DFT results

Pd$_3$V$_2$S$_8$ (space group P$\bar{3}$m1) by rVV10 (remark: without LO-TO splitting) -> highest phonon wavenumber at q = 0 (without LO–TO splitting) 550 1/cm
FeCoPt$_4$ (space group P2$_1$/m) by EAM (force field) (remark: without LO-TO splitting) -> highest phonon wavenumber at q = 0 (without LO–TO splitting) 233 1/cm
ZrWCoSi$_2$ (space group I$\bar{4}$m2) by MACE-MPA-0 (machine-learned potential) (remark: without LO-TO splitting) -> highest phonon wavenumber at q = 0 (without LO–TO splitting) 505 1/cm
InMoN2 (space group Pmm2) by PET-MAD-S 1.6 (machine-learned potential) (remark: doubtful: it relaxed to a cell whose proportions differ from the given one's by over 8%; without LO-TO splitting) -> highest phonon wavenumber at q = 0 (without LO–TO splitting) 644 1/cm
ordered TiCuGe$_{0.5}$Si$_{0.5}$Sb (space group P$\bar{4}$m2) by HSE06 (remark: without LO-TO splitting) -> highest phonon wavenumber at q = 0 (without LO–TO splitting) 309 1/cm
hcp palladium by r²SCAN (remark: without LO-TO splitting) -> highest phonon wavenumber at q = 0 (without LO–TO splitting) 213 1/cm
Au$_8$Zn$_3$ (space group C2/m) by PBEsol (remark: without LO-TO splitting) -> highest phonon wavenumber at q = 0 (without LO–TO splitting) 158 1/cm
InGaAlP3 (space group P3m1) by PBEsol (remark: without LO-TO splitting) -> highest phonon wavenumber at q = 0 (without LO–TO splitting) 430 1/cm
TiCoCu (space group P4/nmm) by EAM (force field) (remark: doubtful: it relaxed to a cell whose proportions differ from the given one's by over 8%; without LO-TO splitting) -> highest phonon wavenumber at q = 0 (without LO–TO splitting) 278 1/cm
ordered Cs$_{0.5}$Rb$_{0.5}$Br$_{0.5}$I$_{0.5}$ (space group P4/mmm), ε = -3% along [100], all other strain components zero by optB88-vdW (remark: without LO-TO splitting) -> highest phonon wavenumber at q = 0 (without LO–TO splitting) 104 1/cm
Zr$_2$BAs (space group Cmcm) by HSE06 (remark: without LO-TO splitting) -> highest phonon wavenumber at q = 0 (without LO–TO splitting) 490 1/cm
ZrSnSi$_6$C$_4$Ge$_4$ (space group Amm2) by PET-OMAD-S (machine-learned potential) (remark: without LO-TO splitting) -> highest phonon wavenumber at q = 0 (without LO–TO splitting) 786 1/cm
AuZn$_5$ (space group P$\bar{6}$2m) by PET-MAD-S 1.6 (machine-learned potential) (remark: without LO-TO splitting) -> highest phonon wavenumber at q = 0 (without LO–TO splitting) 208 1/cm
carbon dioxide (space group Pnma), under 3 GPa pressure by rVV10 (remark: without LO-TO splitting) -> highest phonon wavenumber at q = 0 (without LO–TO splitting) 2335 1/cm [experimental value: CO2 (alpha-CO2 (cubic), Pa-3): highest zone-centre phonon 2344 cm⁻¹ (film, 65 K, infrared transmission spectroscopy)]
Zn$_2$HfSiO$_6$ (space group R3) by SevenNet-0 (machine-learned potential) (remark: without LO-TO splitting) -> highest phonon wavenumber at q = 0 (without LO–TO splitting) 809 1/cm
Lu (space group P63/mmc), -1.5% uniaxial strain along [11-20] by PBEsol (remark: without LO-TO splitting) -> highest phonon wavenumber at q = 0 (without LO–TO splitting) 125 1/cm
Li2HfBr6 (space group P-31m) by r2SCAN+D3(BJ) (remark: without LO-TO splitting) -> highest phonon wavenumber at q = 0 (without LO–TO splitting) 281 1/cm
Na2Zn2SbAs (space group P-4m2) by SevenNet-l3i5 (machine-learned potential) (remark: without LO-TO splitting) -> highest phonon wavenumber at q = 0 (without LO–TO splitting) 182 1/cm
Sc$_3$Sb$_2$Te (space group P$\bar{3}$m1) by PBEsol (remark: without LO-TO splitting) -> highest phonon wavenumber at q = 0 (without LO–TO splitting) 227 1/cm
MoCoGe (space group Pnma) by PET-OMat-S (machine-learned potential) (remark: without LO-TO splitting) -> highest phonon wavenumber at q = 0 (without LO–TO splitting) 313 1/cm
TiWCo$_9$Cu (space group R3m) by PBEsol (remark: without LO-TO splitting) -> highest phonon wavenumber at q = 0 (without LO–TO splitting) 292 1/cm
titanium orthosilicate (space group Cmmm) by r²SCAN (remark: without LO-TO splitting) -> highest phonon wavenumber at q = 0 (without LO–TO splitting) 874 1/cm
MgLu2O4 (space group Cmce) by SevenNet-l3i5 (machine-learned potential) (remark: without LO-TO splitting) -> highest phonon wavenumber at q = 0 (without LO–TO splitting) 657 1/cm
BAl$_3$SbAs$_3$ (space group P3m1) by PET-OMat-S (machine-learned potential) (remark: without LO-TO splitting) -> highest phonon wavenumber at q = 0 (without LO–TO splitting) 582 1/cm